Computed values

Task: estimate the CHGNet 0.3.0 (machine-learned potential) result for delta-WN (-1% biaxial strain in the (11-20) plane) (remark: without LO-TO splitting).
Answer: ω_max(Γ) 318 1/cm

Task: estimate the PBE+D3(BJ) result for gamma-In2S3 (space group P-3m1) (+1% biaxial strain in the (0001) plane).
Answer: a-axis length 3.846 Å, lattice parameter c 8.881 Å, density ρ 4.756 g/cm3, mean NN distance 2.591 Å, shortest S–neighbor distance in the first coordination shell 2.529 Å and longest S–neighbour distance in the first coordination sphere 2.841 Å
Experiment gives unstrained In2S3 (P-3m1) a = 3.8, c = 9.04 Å. Experiment gives unstrained In2S3 (γ, layered, P-3m1) a density of 4.75 g/cm³ (stabilised with As).

Q: What does DFT-r2SCAN give for ordered Ge0.25Si0.75 (space group P3m1) (+3% biaxial strain in the (0001) plane) (remark: doubtful)?
A: The electron effective mass is 0.13 m0.

Task: estimate the PET-OMAD-S (machine-learned potential) result for SnTaGe2 (space group P3m1) (remark: without LO-TO splitting).
Answer: ω_max(Γ) 242 1/cm

Q: What does DFT-PBEsol give for NbVO5 (space group Cm) (-0.8% biaxial strain in the (001) plane)?
A: The longest Nb–neighbour distance in the first coordination sphere is 2.236 Å and the lattice strain Δd/d_0 of the (001) planes is 0.801 %.

Q: What does DFT-r2SCAN give for Ca3LaGe8 (space group P-4m2) (+0.5% biaxial strain in the (100) plane) (remark: doubtful)?
A: The lattice strain Δd/d_0 of the (100) planes is -0.936 %.

Q: What does Vashishta (force field) give for zinc-blende InP (space group F-43m) (-2% biaxial strain in the (001) plane)?
A: The elastic strain energy is 6.230 meV atom⁻¹ and the mean biaxial stress (tension positive) is -2.002 GPa.

Q: What does DFT (LDA) give for CrTaS4 (space group P-6m2) (on the lattice of CrTaSe4)?
A: The net spin moment is 0.0 μ_B/atom.

Q: What does DFT-r2SCAN give for NbPI (space group P3m1)?
A: The average DOS within approximately ±0.2 eV of the Fermi level is 0.949 states/eV per atom and the mean Fermi speed is 3.088 10⁵ m/s.

Task: estimate the DFT-PBE result for Zn3SSeTe (space group P3m1) (+1.5% biaxial strain in the (0001) plane).
Answer: lattice strain Δd/d_0 of the (0001) planes -0.867 %

Task: estimate the DFT-PBEsol result for FePd (space group R-3m).
Answer: average DOS within approximately ±0.2 eV of the Fermi level 0.830 states/eV per atom, mean Fermi speed 3.943 10⁵ m/s, spin polarization around the Fermi energy -66.84 %, maximum local spin moment 2.845 μB and relative total energy (P3m1 phase taken as zero) -11.85 meV atom⁻¹
When FePd (P4/mmm) is measured, the ordered moment is 3.01 μB (for Fe, extrapolated from room temperature to 0 K, by neutron diffraction).

Task: estimate the DFT-PBE result for ordered Hg0.25Zn0.75S0.875Se0.125 (space group P3m1).
Answer: hole effective mass (harmonic mean over directions) 0.490 m0